r²SCAN+rVV10 gives BaSr2AsN [P4/mmm] a reflectance at a wavelength of 450 nm of 31 %, a reflectance at a wavelength of 550 nm of 30 %, a reflectance at a wavelength of 633 nm of 30 % and a reflectance at a wavelength of 650 nm of 30 %. r2SCAN gives AlIr2YCa [Imm2] a C44 of 28.7 GPa, a C55 of 48.8 GPa and a C66 of 52.7 GPa. r2SCAN gives SrScIrO6 [P312] a density of states at the Fermi energy including spin-orbit interaction of 0.50 per eV per atom. r2SCAN gives Sr2ZnRuO6 [C2/m] a V/N of 12.2 Å³/atom. r2SCAN gives CuThAsO [P4/nmm] a n(Th 6d) per atom summed over filled states of 1.8, an occupied Th 6d band centre relative to E_F of -5.07 eV, a n(Th 5f) per atom summed over filled states of 0.7, an occupied Th 5f band centre relative to E_F of -3.72 eV, a n(Cu 3d) per atom summed over filled states of 9.7 and an occupied Cu 3d band centre relative to E_F of -3.38 eV. r2SCAN predicts that V2Mg2CuO8 [P2_1/c] has a C11 of 215 GPa, a C12 of 87.8 GPa, a C13 of 65.9 GPa, a C22 of 208 GPa, a C23 of 80.4 GPa and a C33 of 182 GPa. r2SCAN gives Pt3RuSc4 [P4/mmm] a density of states at the Fermi energy including spin-orbit interaction of 0.49 per eV per atom and an E_coh with spin-orbit coupling of 5.84 eV atom⁻¹. r2SCAN gives zircon-type gadolinium vanadate a compression modulus of 134 GPa. When it is measured, the bulk modulus is 114.6 GPa (powder, ultrasonic measurements). r2SCAN predicts that SrNiZnGe2 [I-4m2] has a n(Ni 3d) per atom summed over filled states of 9.0, an occupied Ni 3d band centre relative to E_F of -1.57 eV, a n(Zn 3d) per atom summed over filled states of 9.9, an occupied Zn 3d band centre relative to E_F of -7.71 eV, a n(Ge 4s) per atom summed over filled states of 1.6 and an occupied Ge 4s band centre relative to E_F of -8.82 eV. r2SCAN gives Nb3YS6 [P6_3/mcm] a modulus of rigidity of 58.4 GPa, a modulus of elasticity of 145 GPa, a Poisson's ratio (μ) of 0.24, a density ρ of 4.60 g/cm^3, a bulk modulus of 91.4 GPa and a universal anisotropy factor A_U of 0.11. r²SCAN+U gives Mn2Na3SbO6 [C2/m] a m*_h,b of 4.5 m_e, a m_h at 11° to the (100) plane normal of 8.0 m_e and a m* of holes at 11° from the c-axis of 19 m_e. r2SCAN predicts that C15 Fe2Np [Fd-3m] has an unscreened free-carrier plasma energy ħω_p of 2.96 eV, a lowest bulk plasmon energy of 10.29 eV, a solar absorptance of an opaque sample of 38 %, a visible light transmittance of a 10 nm film of 15 % and a mean imaginary part of the interband dielectric function from 800 to 2500 nm of 48.